Computed values

DFT (PBEsol) predicts that LaCo2B2 (space group Fddd) has a volume per atom of 12.5 Å3/atom. HSE06 hybrid DFT predicts that Rb2PdF5 (space group P4/mmm) (at 5 GPa) has an electronic density of states near the Fermi level (within about 0.2 eV) of 0.052 states/eV per atom. PET-MAD-S 1.6+D3(BJ) (machine-learned potential) gives Al5P3As2 (space group Imm2) a bulk modulus B of 77 GPa. sX-LDA gives ScSn2TaO6 (space group Amm2) a calculated direct band gap of 3.045 eV. r2SCAN meta-GGA gives YGaF6 (space group R-3) a total (electronic + ionic) dielectric constant of 6.2. r2SCAN+SOC predicts that YTaN2 (space group R-3m) has a volume per atom of 12.1 Å3/atom. HISS gives CaAuAl (space group P-62m) an electronic density of states near the Fermi level (within about 0.2 eV) of 0.434 states/eV per atom. rVV10 predicts that NbWSSe3 (space group P3m1) has a softest optical mode frequency at q = 0 (negative if unstable) of 20.91 cm-1. DFT (PBEsol) predicts that Y2Pt2Sn (space group Immm) has a volume per atom of 21.4 Å3/atom. HSE06 hybrid DFT gives cubic BAs (space group F-43m) (at 12 GPa) a calculated band gap of 1.78 eV. In the lab, BAs (zincblende, F-43m) at ambient pressure shows a band gap of 1.83 eV (single crystal, UV-Vis transmission). r2SCAN meta-GGA predicts that Ga3Al5As4Bi4 (space group R3m) has a ΔE_f of -0.20 eV per atom. HSE06 hybrid DFT gives HfNbTi2C4 (space group Pmm2) a volume per atom of 10.9 Å3/atom. HSE06 hybrid DFT gives VPb2Br6 (space group C2/m) (at the lattice parameters of VPb2I6) a calculated band gap of 2.87 eV. HSE06 hybrid DFT predicts that NbTaC2 (space group R-3m) has a volume per atom of 11.0 Å3/atom. HSE06 hybrid DFT gives h-boron nitride (at 2 gigapascals) a calculated band gap of 5.46 eV. Experimentally, BN (hexagonal, P63/mmc) at ambient pressure has a band gap of 6.0 eV. r2SCAN meta-GGA predicts that Al3AsSb2 (space group I-4m2) has an a-axis lattice constant of 4.256 angstrom, a c-axis length of 18.02 angstrom, a D_calc of 4.063 g cm⁻³, a nearest-neighbor distance averaged over all atoms of 2.584 angstrom, a d_min(Sb–first shell) of 2.650 angstrom and a distance from Sb to its farthest first-shell neighbor of 2.650 angstrom. DFT (PBEsol) gives molybdenum phosphide (space group P63/mmc) an electronic density of states near the Fermi level (within about 0.2 eV) of 0.428 states/eV per atom, a mean carrier speed at the Fermi energy of 5.944 10⁵ m/s, a Hill shear modulus of 155.8 GPa, an isotropic Young's modulus in the Voigt–Reuss–Hill (VRH) scheme of 383.2 GPa, a relative energy E_rel vs. the WC-type polymorph of 57.25 meV/atom and a Poisson's ratio (Hill) of 0.230. r2SCANh gives half-Heusler NbRuSb a calculated direct band gap of 2.352 eV. DFT-LDA predicts that YAlN2 (space group P3m1) has an electron effective mass m* of 0.25 mₑ. r2SCAN+rVV10 gives ZnIn4P4Se (space group R3m) a directional harmonic mean hole mass ⟨1/m_h*⟩⁻¹ of 0.214 mₑ. PET-OMat-S (machine-learned potential) gives Zn3Al (space group P63/mmc) an elastic stiffness c44 of 10.31 GPa, a Poisson's ratio (Hill) of 0.402, an isotropic aggregate V_P of 3.798 km/s, a transverse elastic wave velocity in the polycrystal of 1.540 km/s and a Debye temperature from elastic constants of 207.4 K. DFT (PBEsol) predicts that Pt5GaP (space group P4/mmm) (-1.5% uniaxial strain along [110]) has a volume per atom of 14.8 Å3/atom. optPBE-vdW predicts that NaLi2N9 (space group C2/m) has a calculated band gap of 3.73 eV. PET-MAD-S 1.6 (machine-learned potential) predicts that MgZn3Se2STe (space group Pm) has a ΔE_f of -0.96 eV per atom.